Calculated properties

Q: What does MACE-MPA-0 (machine-learned potential) give for CsRb3Rh2Sb4 in Amm2 (remark: without LO-TO splitting)?
A: The ω_max(Γ) is 216 cm-1.

Q: What does PET-OMat-S (machine-learned potential) give for nickel disilicide in Fm-3m (remark: without LO-TO splitting)?
A: The ω_max(Γ) is 300 cm-1.

Task: estimate the HISS result for Ru3Ge in Pm-3m (remark: without LO-TO splitting).
Answer: ω_max(Γ) 234 cm-1

Task: estimate the SevenNet-0 (machine-learned potential) result for V8Al in Immm (remark: without LO-TO splitting).
Answer: ω_max(Γ) 272 cm-1

Q: What does HSE06 hybrid DFT give for LaCr2SiGeC in P4mm (remark: without LO-TO splitting)?
A: The ω_max(Γ) is 546 cm-1.

Q: What does PET-OMat-S (machine-learned potential) give for Cr3Au5 in Cmmm (remark: not the ground state; without LO-TO splitting)?
A: The ω_max(Γ) is 215 cm-1.

Task: estimate the MACE-MPA-0 (machine-learned potential) result for InAsS2 in R-3m (remark: without LO-TO splitting).
Answer: ω_max(Γ) 327 cm-1

Task: estimate the DFT (PBEsol) result for Rb4Mg2SnSi in Amm2 (remark: without LO-TO splitting).
Answer: ω_max(Γ) 350 cm-1

Task: estimate the MACE-MPA-0 (machine-learned potential) result for MnFePdNi5 in Amm2 (remark: without LO-TO splitting).
Answer: ω_max(Γ) 267 cm-1

Q: What does MACE-MPA-0 (machine-learned potential) give for HfTa3Zn8 in P3m1 (remark: without LO-TO splitting)?
A: The ω_max(Γ) is 283 cm-1.

Task: estimate the SevenNet-0 (machine-learned potential) result for lanthanum scandate in P2/c (remark: without LO-TO splitting).
Answer: ω_max(Γ) 585 cm-1

Q: What does PET-MAD-S 1.6 (machine-learned potential) give for Hg5S2Se2Te in C2/m (remark: without LO-TO splitting)?
A: The ω_max(Γ) is 238 cm-1.

Task: estimate the PET-OMat-S+D3(BJ) (machine-learned potential) result for MgAgAlSe3 in Cm (remark: without LO-TO splitting).
Answer: ω_max(Γ) 392 cm-1

Task: estimate the DFT (PBEsol) result for W2RuNi in P4/mmm (remark: without LO-TO splitting).
Answer: ω_max(Γ) 240 cm-1

Q: What does MACE-MPA-0 (machine-learned potential) give for RuPtPdSi3 in P4mm (remark: doubtful: it relaxed to a cell whose proportions differ from the given one's by over 8%; without LO-TO splitting)?
A: The ω_max(Γ) is 345 cm-1.

Q: What does DFT (PBEsol) give for BaCaY4O8 in F-43m (remark: without LO-TO splitting)?
A: The ω_max(Γ) is 576 cm-1.

Task: estimate the SevenNet-0 (machine-learned potential) result for Pb2CdS3 in I4/mmm (remark: without LO-TO splitting).
Answer: ω_max(Γ) 241 cm-1

Q: What does DFT (PBEsol) give for MoPtSi in Cmmm (remark: without LO-TO splitting)?
A: The ω_max(Γ) is 325 cm-1.

Task: estimate the MEAM (force field) result for NiCo3 in P4/mmm (remark: without LO-TO splitting).
Answer: ω_max(Γ) 315 cm-1

Task: estimate the r2SCAN+D3(BJ) result for sulfur in I4/mmm (at 2 GPa) (remark: without LO-TO splitting).
Answer: ω_max(Γ) 756 cm-1
As measured, S (orthorhombic S8, Fddd) at ambient pressure has a highest zone-centre phonon of 470 cm⁻¹ (powder, Raman).

Task: estimate the DFT (PBEsol) result for elpasolite Cs2NaYBr6 (+1.6% biaxial strain in the (001) plane, other dimensions held) (remark: without LO-TO splitting).
Answer: ω_max(Γ) 201 cm-1

Q: What does PET-OMat-S (machine-learned potential) give for BaAu2BiSb in P21/m (remark: without LO-TO splitting)?
A: The ω_max(Γ) is 153 cm-1.

Q: What does r2SCAN meta-GGA give for AuIn3Sb2Te2 in P-4m2 (remark: without LO-TO splitting)?
A: The ω_max(Γ) is 179 cm-1.

Task: estimate the MACE-MPA-0 (machine-learned potential) result for Mo4NiGaS8 in F-43m (remark: without LO-TO splitting).
Answer: ω_max(Γ) 465 cm-1